Calculated properties

Q: What does derived from AMSET without the carriers' screening of phonons (r2SCAN's bands fitted to HSE06's, with spin-orbit coupling), and from the phonons' Boltzmann equation (r2SCAN) give for CuAs₂ [Pca2₁] (temperature: 300)?
A: The peak n-type ZT at 600 K with the lattice thermal conductivity scaled from 300 K is 1.73.

Task: estimate the DFT-r2SCAN result for a (100)-oriented surface of Mg₆In₂N [P4/mmm].
Answer: γ_surf 0.82 J m⁻²

Q: What does r2SCAN+rVV10 give for KSbP₂S₆ [P2₁]?
A: The net magnetization is 0.00 μ_B/atom.

Q: What does DFT-r2SCAN give for LaV₂B₆ [Immm]?
A: The density is 5.63 g/cm^3, the energy relative to competing phases is 53 meV atom⁻¹, the E_coh is 6.28 eV atom⁻¹ and the density of states at the Fermi energy is 0.43 per eV per atom.

Task: estimate the Boltzmann transport with scattering in proportion to the density of states (r2SCAN's bands fitted to HSE06's, with spin-orbit coupling) result for Li₃P [Fm-3m] (temperature: 600, bands: hse06, doping: 21).
Answer: thermopower at 600 K for electron doping of 10²¹ cm⁻³ in the DOS scattering model -32 μV K⁻¹ and p-type Seebeck coefficient S (p = 10²¹ cm⁻³, T = 600 K, τ⁻¹ ∝ DOS) 97 μV K⁻¹

Task: estimate the DFT-r2SCAN result for Ba₄Bi₃SnO₁₂ [R-3].
Answer: ΔEf -2.09 eV atom⁻¹

Q: What does DFT-r2SCAN give for a (100)-oriented surface of HfNb₁₄O₃₃ [P-4m2]?
A: The γ_surf is 0.97 J m⁻².

When MgSiAs2 (I-42d) is measured, the band gap is 1.83 eV.
Task: estimate the DFT-HSE06 result for MgSiAs₂ [C222].
Answer: computed direct band gap 1.63 eV